At the rVV10 level, 1T-MnSe₂ (space group P3̄m1, no. 164) ((0001) biaxial strain, ε = +1.5%) shows a cell volume per atom of 21 A^3/atom. In the lab, unstrained MnSe2 (Pa-3) shows a volume of 22.02 Å³/atom (diffraction).